| compound | space group | method | remark | bulk/shear modulus ratio | longitudinal acoustic velocity [km s⁻¹] | v_t [km s⁻¹] | average speed of sound [km s⁻¹] | Debye characteristic temperature [K] | κ_min [W m⁻¹ K⁻¹] | measured |
|---|---|---|---|---|---|---|---|---|---|---|
| orthorhombic Au3SnBi2 | No. 63 | r2SCAN+rVV10 | metallic, and in good metals electrons carry most of the heat | 4.48 | 3.04 | 1.26 | 1.43 | 147 | 0.37 | - |
| orthorhombic Ti6Mn5Co | No. 71 | r2SCAN | metallic, and in good metals electrons carry most of the heat | 1.44 | 5.35 | 3.21 | 3.55 | 445 | 1.2 | - |
| tetragonal Y3Ru2Ag | No. 123 | r2SCAN | metallic, and in good metals electrons carry most of the heat | 2.26 | 4.40 | 2.32 | 2.60 | 280 | 0.66 | - |
| orthorhombic CaLaNi2Pt6B2 | No. 65 | r2SCAN | metallic, and in good metals electrons carry most of the heat | 2.28 | 4.52 | 2.38 | 2.66 | 317 | 0.83 | - |
| orthorhombic antimony(III) chloride (SbCl3) | No. 62 | r2SCAN+rVV10 | - | 1.51 | 2.48 | 1.47 | 1.63 | 159 | 0.32 | - |
| tetragonal IrPt3Zn4 | No. 123 | r2SCAN | metallic, and in good metals electrons carry most of the heat | 3.03 | 4.36 | 2.09 | 2.35 | 289 | 0.82 | - |
| monoclinic Nb2PdSi2 | No. 12 | r2SCAN | metallic, and in good metals electrons carry most of the heat | 2.32 | 6.45 | 3.38 | 3.78 | 452 | 1.2 | - |
| B1 plutonium monoantimonide | - | r2SCAN+rVV10 | metallic, and in good metals electrons carry most of the heat | 1.80 | 3.18 | 1.80 | 2.00 | 188 | 0.38 | - |
| tetragonal SrMgCuSn2 | No. 119 | r2SCAN | metallic, and in good metals electrons carry most of the heat | 1.78 | 4.04 | 2.29 | 2.54 | 259 | 0.56 | - |
| orthorhombic Mg2Pd3Ag3 | No. 47 | r2SCAN | metallic, and in good metals electrons carry most of the heat | 2.39 | 4.50 | 2.33 | 2.61 | 308 | 0.80 | - |
| orthorhombic thallium(I) chromate (Tl2CrO4) | No. 62 | r2SCAN | - | 3.11 | 2.33 | 1.10 | 1.24 | 141 | 0.37 | - |
| trigonal BaZn(SO4)2 | No. 147 | r2SCAN | - | 1.44 | 4.65 | 2.79 | 3.09 | 388 | 1.0 | - |
| cubic NaLi2Sb | No. 225 | r2SCAN | - | 1.22 | 4.41 | 2.76 | 3.04 | 335 | 0.76 | - |
| monoclinic WRh6Pt | No. 12 | r2SCAN | metallic, and in good metals electrons carry most of the heat | 1.95 | 5.75 | 3.17 | 3.54 | 435 | 1.2 | - |
| hexagonal LaCuAu | No. 187 | r2SCAN | metallic, and in good metals electrons carry most of the heat | 4.34 | 3.30 | 1.39 | 1.57 | 165 | 0.42 | - |
| orthorhombic LaCo2Al10 | No. 63 | r2SCAN | metallic, and in good metals electrons carry most of the heat | 1.46 | 7.06 | 4.23 | 4.68 | 556 | 1.4 | - |
| orthorhombic InTa2Se4 | No. 44 | r2SCAN+rVV10 | metallic, and in good metals electrons carry most of the heat | 1.82 | 3.33 | 1.87 | 2.08 | 214 | 0.47 | - |
| Ag2HgSiSe3S | Cm | r2SCAN+rVV10 | - | 4.09 | 3.14 | 1.35 | 1.53 | 157 | 0.39 | - |
| tetragonal Hf4AgIn3 | No. 139 | r2SCAN | metallic, and in good metals electrons carry most of the heat | 2.22 | 3.89 | 2.07 | 2.31 | 250 | 0.59 | - |
| tetragonal copper(II) oxide (CuO) | No. 131 | r2SCAN | - | 5.66 | 5.80 | 2.19 | 2.49 | 335 | 1.2 | CuO (C2/c): Debye temperature = 390 K (calorimetric, low-temperature heat capacity) |
| hexagonal ordered Sr0.5Ca0.5As | No. 189 | r2SCAN+rVV10 | - | 1.72 | 4.55 | 2.60 | 2.89 | 282 | 0.58 | - |
| monoclinic La4Bi2AsSe | No. 10 | r2SCAN+rVV10 | metallic, and in good metals electrons carry most of the heat | 1.75 | 3.91 | 2.23 | 2.47 | 231 | 0.46 | - |
| MgMnCl6 | C2 | r2SCAN+U+rVV10 | - | 1.82 | 3.55 | 2.00 | 2.22 | 233 | 0.52 | - |
| MgSiO3 post-perovskite | Cmcm | r2SCAN | - | 1.73 | 9.84 | 5.62 | 6.24 | 925 | 2.9 | MgSiO3 (Pbca): mean speed of sound = 5.376 km/s (measured elastic constants); MgSiO3 (enstatite, Pbca): Debye temperature = 731 K (298 K, from elastic constants, from room-temperature elastic moduli); MgSiO3 (perovskite, Pnma): longitudinal speed of sound = 10.94 km/s (298 K, isotropic average), transverse speed of sound = 6.69 km/s (298 K) |
| tetragonal Y2CuZn3Ga4 | No. 115 | r2SCAN | metallic, and in good metals electrons carry most of the heat | 2.04 | 4.70 | 2.56 | 2.85 | 326 | 0.81 | - |
| monoclinic Zr8CO3 | No. 12 | r2SCAN | metallic, and in good metals electrons carry most of the heat | 1.81 | 6.47 | 3.65 | 4.06 | 476 | 1.2 | - |
| monoclinic C9H12O3S | No. 4 | r2SCAN+rVV10 | - | 2.01 | 3.89 | 2.12 | 2.37 | 337 | 1.0 | - |
| monoclinic C9H12N4O | No. 4 | r2SCAN+rVV10 | - | 2.14 | 3.91 | 2.10 | 2.34 | 338 | 1.1 | - |
| α-copper arsenate | No. 14 | r2SCAN | - | 2.22 | 5.80 | 3.07 | 3.44 | 454 | 1.3 | - |
| InMo6S8 Chevrel phase | - | r2SCAN | metallic, and in good metals electrons carry most of the heat | 3.57 | 4.16 | 1.88 | 2.12 | 238 | 0.63 | - |
| La2NiS | Cmcm | r2SCAN | metallic, and in good metals electrons carry most of the heat | 2.55 | 3.79 | 1.92 | 2.16 | 220 | 0.50 | - |
| monoclinic Sr2Pt2Sn3 | No. 12 | r2SCAN | metallic, and in good metals electrons carry most of the heat | 2.38 | 3.39 | 1.76 | 1.97 | 200 | 0.45 | - |